First-principles data

GaAlO<sub>3</sub> in Cm
functional: rev-vdW-DF2
calculated band-gap energy: 3.10 eV
observed: GaAlO3 (alloy, R-3c): band gap = 6.45 eV (film, XPS energy-loss onset)

HfSn<sub>3</sub>S<sub>7</sub>Se in P3m1
functional: GGA-PBE
calculated E<sub>g</sub> (direct): 1.134 eV